Calculated properties

Crystal; Symmetry; System; Method; Remark; Highest phonon wavenumber at q = 0 (without LO–TO splitting) [1/cm]; experimental value
AlTe; R-3m, #166; -; r2SCAN+D3(BJ); without LO-TO splitting; 444; -
YIn2Sc3N6; P2/m, #10; -; PBEsol; without LO-TO splitting; 632; -
Cu2RuV; P4/mmm, #123; -; HSE06; without LO-TO splitting; 263; -
ZnHg2MgCd2S6; Cm, #8; -3% biaxial strain in the (001) plane; r2SCAN; without LO-TO splitting; 377; -
AlZn2Y3; P4/mmm, #123; -; HSE06; without LO-TO splitting; 237; -
Er2Ba2O5; C2/m, #12; -; MACE-MPA-0 (machine-learned potential); without LO-TO splitting; 500; -
H2Sb2ZrO6; P-3m1; -; r2SCAN+D3(BJ); without LO-TO splitting; 2040; -
ScHg2CuSe4; I-4, #82; -; r2SCAN; without LO-TO splitting; 275; -
Mg2NBr; R-3m; -; LDA; without LO-TO splitting; 449; -
α-Sn; Fd-3m; +1% biaxial strain in the (110) plane; HSE06; without LO-TO splitting; 192; Sn (alpha (diamond cubic), Fd-3m): highest zone-centre phonon 196.7 cm⁻¹ (film, 300 K, Raman mapping)
ZrTeHBr; R3m, #160; on the lattice of ZrTeHI; rVV10; without LO-TO splitting; 889; -
Mn6SiGe2; P-62m, #189; -; r2SCAN; without LO-TO splitting; 468; -
NbGeP; P4/nmm; -; r2SCAN; without LO-TO splitting; 370; -
Al2Ca2Se5; P-3m1, #164; +1.5% biaxial strain in the (0001) plane, other dimensions held; rVV10; without LO-TO splitting; 436; -
InScN2; P2/m, #10; -; PET-OMat-S (machine-learned potential); without LO-TO splitting; 580; -
PdHf2; I4/mmm, #139; -; PBEsol; without LO-TO splitting; 174; -
OsVSb; F-43m, #216; -; PBEsol; without LO-TO splitting; 212; -
ZrS2; R-3m, #166; -; HSE06+D3(BJ); without LO-TO splitting; 372; ZrS2 (P-3m1): highest zone-centre phonon 335 cm⁻¹ (Raman at room temperature)
MoHfGe; Pnma, #62; +1% biaxial strain in the (010) plane; SevenNet-0 (machine-learned potential); without LO-TO splitting; 236; -
CsIBr6; R-3m, #166; -; PBEsol; without LO-TO splitting; 188; -
anatase (TiO2); -; -0.8% uniaxial strain along [001]; GFN1-xTB (tight binding); without LO-TO splitting; 533; unstrained TiO2 (anatase, I41/amd): highest zone-centre phonon 639 cm⁻¹ (powder, Raman)
chalcopyrite ZnGeSb2; -; -1.5% biaxial strain in the (001) plane; PET-OMAD-S (machine-learned potential); without LO-TO splitting; 224; -
L11 PdPt; -; -; PBEsol; without LO-TO splitting; 221; -
ZnHgCd2Se4; Cm, #8; -; SOGGA11; without LO-TO splitting; 192; -